DFT results

crystal & symmetry & system & functional & remark & result & experiment \\
\hline
Si$_5$C$_2$Ge$_3$ & Cm, #8 & - & optB88-vdW & - & mean density of states in a window of roughly ±0.4 eV centred on E$_F$ 0.180 states/eV per atom & - \\
Li$_2$Y & Fd$\bar{3}$m, #227 & - & DFT-LDA & doubtful: the average over energy may be far from the value at the Fermi level itself, and can even change the other way & mean density of states in a window of roughly ±0.4 eV centred on E$_F$ 0.975 states/eV per atom & - \\
Mn$_2$FeCo$_3$P$_3$ & Amm2, #38 & - & r²SCAN & doubtful: the average over energy may be far from the value at the Fermi level itself, and can even change the other way & mean density of states in a window of roughly ±0.4 eV centred on E$_F$ 0.400 states/eV per atom; spin polarization ratio near the Fermi energy -41.99 % & - \\
A15 Nb3Ga & Pm-3n & Si substituting for Ga, 1 in 8 & r²SCAN & - & mean density of states in a window of roughly ±0.4 eV centred on E$_F$ 1.117 states/eV per atom & - \\
Cu$_2$Al$_3$ & I4/mmm, #139 & Ge$_\text{Al}$ defect (next to 8 Al and 4 Cu), 1/15 substitution & r²SCAN & - & mean density of states in a window of roughly ±0.4 eV centred on E$_F$ 0.308 states/eV per atom & - \\
B82-Zr2Al & P63/mmc & neutral Al-on-Zr antisite (14-fold site), 36-atom cell & GGA-PBEsol & - & mean density of states in a window of roughly ±0.4 eV centred on E$_F$ 0.823 states/eV per atom & - \\
PbSnSe$_2$Te & R3m, #160 & - & DFT-LDA & - & mean density of states in a window of roughly ±0.4 eV centred on E$_F$ 0.485 states/eV per atom & - \\
TaNbS3Se & P3m1 & Sb substituting for Nb, 1 in 4 & PBE+D3(BJ) & - & mean density of states in a window of roughly ±0.4 eV centred on E$_F$ 0.530 states/eV per atom & - \\
BaIn4 & I4/mmm & neutral In interstitial, 25-atom cell & GGA-PBEsol & - & mean density of states in a window of roughly ±0.4 eV centred on E$_F$ 0.365 states/eV per atom & - \\
Hf$_3$NbN$_4$ & Pm$\bar{3}$m, #221 & Zr$_\text{Hf}$ defect, 8.33% Zr-doped & AM05 & - & mean density of states in a window of roughly ±0.4 eV centred on E$_F$ 0.389 states/eV per atom & - \\
cubic PdSe$_2$ & - & Sb$_\text{Se}$ defect, 1/16 substitution & DFT-LDA & - & mean density of states in a window of roughly ±0.4 eV centred on E$_F$ 0.546 states/eV per atom & - \\
Li$_4$Ag$_2$PbBi & R3m, #160 & In$_\text{Li}$ defect (next to 4 Ag and 4 Li), 1/16 substitution & GGA-PBEsol & - & mean density of states in a window of roughly ±0.4 eV centred on E$_F$ 0.191 states/eV per atom & - \\
Ta$_2$Nb$_3$TiC$_6$ & Pm, #6 & - & GGA-PBE & - & mean density of states in a window of roughly ±0.4 eV centred on E$_F$ 0.343 states/eV per atom & - \\
HfAgGa2 & P4/mmm & - & r2SCAN+rVV10 & - & mean density of states in a window of roughly ±0.4 eV centred on E$_F$ 0.325 states/eV per atom & - \\
HfZr$_3$Si$_3$Ge & Pm, #6 & - & GGA-PBE & - & mean density of states in a window of roughly ±0.4 eV centred on E$_F$ 0.315 states/eV per atom & - \\
AgSb2AlTe5 & P3m1 & Ge substituting for Al, 1 in 4 & rev-vdW-DF2 & - & mean density of states in a window of roughly ±0.4 eV centred on E$_F$ 0.284 states/eV per atom & - \\
C40 NbSi$_2$ & P6$_2$22, #180 & As$_\text{Si}$ defect, 16.7% As-doped & GGA-PBE & - & mean density of states in a window of roughly ±0.4 eV centred on E$_F$ 0.318 states/eV per atom & - \\
PtNi$_3$Si$_4$ & Pm, #6 & - & GGA-PBEsol & - & mean density of states in a window of roughly ±0.4 eV centred on E$_F$ 0.295 states/eV per atom & - \\
TaS$_2$ & - & 2D form & r²SCAN & - & mean density of states in a window of roughly ±0.4 eV centred on E$_F$ 0.413 states/eV per atom & - \\
TaMoSe$_3$Te & P3m1, #156 & - & GGA-PBE & doubtful & mean density of states in a window of roughly ±0.4 eV centred on E$_F$ 0.428 states/eV per atom & - \\
C14 SrMg$_2$ & P6$_3$/mmc, #194 & - & GGA-PBE & - & mean density of states in a window of roughly ±0.4 eV centred on E$_F$ 0.782 states/eV per atom & - \\
HfZrTiN3 & C2 & C substituting for N (site 2 of 3), 1 in 15 & GGA-PBE & - & mean density of states in a window of roughly ±0.4 eV centred on E$_F$ 0.387 states/eV per atom & - \\
SnSi$_3$ & Cm, #8 & - & GGA-PBEsol & - & mean density of states in a window of roughly ±0.4 eV centred on E$_F$ 0.068 states/eV per atom & - \\
VMoN$_2$ & P6$_3$/mmc, #194 & neutral vanadium on the Mo site, 32 atoms per supercell & GGA-PBE & - & mean density of states in a window of roughly ±0.4 eV centred on E$_F$ 0.311 states/eV per atom & - \\
AlCu & P$\bar{6}$m2, #187 & Co$_\text{Cu}$ defect, 1/18 substitution & optB88-vdW & - & mean density of states in a window of roughly ±0.4 eV centred on E$_F$ 0.217 states/eV per atom & - \\
W$_2$MoReS$_8$ & Pmm2, #25 & neutral V$_\text{W}$ defect (site 2 of 2), 24 atoms per supercell & rev-vdW-DF2 & doubtful: the cells may differ in a second way, such as a distortion that only some of them made, so their differences needn't come from the stated change & mean density of states in a window of roughly ±0.4 eV centred on E$_F$ 0.501 states/eV per atom & - \\
Ta$_2$VN$_3$ & P$\bar{6}$, #174 & - & rSCAN & doubtful & mean density of states in a window of roughly ±0.4 eV centred on E$_F$ 0.281 states/eV per atom & - \\
Na4Pd3AuPb4 & C222 & neutral Na vacancy, 24-atom cell & r²SCAN & - & mean density of states in a window of roughly ±0.4 eV centred on E$_F$ 0.368 states/eV per atom & - \\
MoO$_2$ & Fd$\bar{3}$m, #227 & - & r²SCAN & - & mean density of states in a window of roughly ±0.4 eV centred on E$_F$ 0.657 states/eV per atom & - \\
ε-Fe$_3$N & - & - & GGA-PBEsol & - & mean density of states in a window of roughly ±0.4 eV centred on E$_F$ 0.918 states/eV per atom; spin polarization ratio near the Fermi energy -36.29 %; maximum local spin moment 1.947 μ_B & ordered moment = 2 μB (powder, for Fe, SQUID magnetometry) \\
Mo$_3$Re & P4/mmm, #123 & Ta$_\text{Mo}$ defect (next to 8 Mo), 4.17% Ta-doped & r²SCAN & - & mean density of states in a window of roughly ±0.4 eV centred on E$_F$ 0.751 states/eV per atom & - \\
CoNi$_3$Si$_4$ & Pm, #6 & - & r²SCAN & - & mean density of states in a window of roughly ±0.4 eV centred on E$_F$ 0.264 states/eV per atom & - \\